Within r2SCAN, the Sr-Mg compound Sr6Mg23 [Fm-3m] is found to have a V/N of 28.5 Å³/atom. Experiment gives it a volume of 28.60 Å³/atom (diffraction).